Simulation summary

When a 2D sheet of Br4LiSb is calculated with AM05, the mean in-plane Young's modulus of the sheet is 18.02 N/m.

When C2CuFeO6 (No. 148) (biaxial ε_∥ = -1.5%, (0001) plane) is calculated with WC (remark: doubtful: the gap is so narrow that the bands may be crossed or inverted), the computed band gap is 0.03 eV.

When orthorhombic antimony sesquioxide (No. 56) is calculated with DFT (PBEsol), the mean electron effective mass is 0.52 m_e.

We ran DFT-LDA on zirconium(III) nitride (ZrN) (No. 194) (+1.5% [11-20] uniaxial strain) and found that its volume is 11.7 Å³/atom. When unstrained ZrN (Fm-3m) is measured, the volume is 11.99 Å³/atom (diffraction).

We ran r2SCAN meta-GGA on AgCo (No. 166) (remark: doubtful: it includes the strain energy of another functional's geometry) and found that its energy relative to the Cmmm structure is -31.21 meV/atom.

When MoCoAl2 (P4/mmm) is calculated with DFT (PBE), the mean Fermi velocity is 3.925 10⁵ m/s.

When BiCa2O6V (No. 87) is calculated with MACE-MPA-0 (machine-learned potential), the volume is 13.4 Å³/atom.

When antifluorite dimagnesium silicide is calculated with PW91, the computed band gap is 0.36 eV. In experiments on Mg2Si (Fm-3m), the band gap is 0.77 eV (antifluorite, 0 K).

When Ti (Fm-3m) is calculated with DFT (PBEsol), the bulk modulus is 114 GPa. In experiments on Ti (P63/mmc), the bulk modulus is 105.1 GPa (300 K).

When MnO3V (No. 155) is calculated with DFT (PBEsol), the formation energy is -1.92 eV/atom.

We ran DFT (PBE) on AlAs2Bi2In3 (No. 8) and found that its density is 5.991 g/cm³, its mean distance to the nearest neighbour is 2.662 Å, its lattice constant a is 14.86 Å, its lattice constant b is 4.530 Å, its lattice constant c is 7.849 Å and its β of the conventional cell is 99.77 °.

We ran DFT (PBE) on HfO6Pb2Zr (No. 107) and found that its hole mass (harmonic mean over directions) is 0.586 m_e.

When AsPTa2 (No. 44) (+0.75% [100] uniaxial strain) is calculated with PET-MAD-S 1.6 (machine-learned potential), the energy relative to the unstrained cell is 0.720 meV/atom and the uniaxial stress, positive in tension is 1.862 GPa.

When Hg2SeTe (No. 156) is calculated with r2SCAN meta-GGA, the volume is 32.5 Å³/atom.

We ran LAK on HfO8Ti2Zr (No. 44) and found that its hole mass (harmonic mean over directions) is 2.181 m_e.

When CuFeSe2 (P3m1) (-0.75% biaxial strain in the (0001) plane) is calculated with DFT (PBE), the strain normal to the (0001) plane is 0.580 %.

When N3TaW2 (No. 155) (biaxial ε_∥ = +3%, (0001) plane) is calculated with r2SCAN meta-GGA, the lattice constant a is 5.158 Å, the lattice constant c is 8.478 Å, the density is 15.06 g/cm³, the mean distance to the nearest neighbour is 2.222 Å, the shortest distance from N to its first shell of neighbours is 2.221 Å and the longest distance from N to its first shell of neighbours is 2.231 Å.

We ran PBE0@PBE on GeO4Si (No. 9) (biaxial ε_∥ = -1.6%, (001) plane) and found that its computed smallest direct gap is 6.870 eV.

When SmB5P (P4mm) is calculated with DFT (PBE), the net magnetic moment is 0.84 μB/atom.

We ran DFT (PBEsol) on InN3Sc2 (No. 12) (shear strain of +1.8% between the [010] and [001] directions) and found that its mean distance to the nearest neighbour is 2.230 Å, its shortest distance from Sc to its first shell of neighbours is 2.209 Å and its longest distance from Sc to its first shell of neighbours is 2.293 Å.

We ran WC on BiCoTi (No. 216) and found that its formation energy is -0.24 eV/atom.

We ran PET-OMat-S (machine-learned potential) on PtSi4Ti2Zr (No. 6) (-1.5% [010] uniaxial strain) and found that its volume is 15.6 Å³/atom.

We ran DFT (PBEsol) on scandium orthotantalate (ScTaO4) (No. 36) and found that its formation energy is -3.11 eV/atom.

We ran HSE06@PBE on CGa2S (No. 160) (-2% [0001] uniaxial strain) and found that its computed smallest direct gap is 2.157 eV.